Simulation summary

compound  space group  case  theory  remark  result  observed
WMoTeS3  -  two-dimensional crystal  LAK  doubtful  valence band maximum below the vacuum level 5.0 eV  -
β-gallium nitride  -  -  optB88-vdW  -  cell volume per atom 12 A^3/atom  GaN (P63mc): volume = 11.52 Å³/atom (diffraction)
SrCuSb  P63/mmc, no. 194  Sb-site Sn (Sn_{Sb}), 1 in 8  DFT (r2SCAN)  doubtful  substitutional energy 1.0 eV  -
zircon-type BTaO4  -  -  DFT (PBE)  -  theoretical electronic band gap 3.6 eV  -
NiTi  -  slab model of the (010) surface, about 10 Å thick, with Co for the outermost Ni  DFT (PBEsol)  -  DOS near EF (about ±0.2 eV) 1.086 states/eV per atom  -
(101)-oriented BeTa2 surface  I4/mcm, no. 140  9.4 Å film  revPBE  -  work function 3.6 eV  -
Ga2SeS  R3m, no. 160  two-dimensional crystal, 1 layer  HSE06@PBE  doubtful  valence band maximum below the vacuum level 6.4 eV  -
In2AuSb3  Cm, no. 8  In-site Ge (Ge_{In}), 1 in 10  DFT (r2SCAN)  -  DOS near EF (about ±0.4 eV) 0.439 states/eV per atom  -
LuScTi2O7  C2  -  DFT (PBEsol)  -  static k value 16  -
Si2GeSn  P3m1, no. 156  Sn-site Bi (Bi_{Sn}), 1 in 9  DFT (PBEsol)  -  unit cell dimension a 4.078 Å; cell parameter along the c axis 6.740 Å; mean dopant-site bond length (CN = 4) 2.677 Å; ΔV_atom/V_atom 0.850 %  -
CoNiSi  F-43m  neutral Si-on-Co antisite, 24-atom cell  DFT (PBE)  -  average outward displacement of the defect's nearest neighbors -0.088 Å; largest atomic shift in the host crystal 0.088 Å  -
NiAgCu2  I-4m2, no. 119  -  EAM (force field)  -  cell volume per atom 13 A^3/atom  -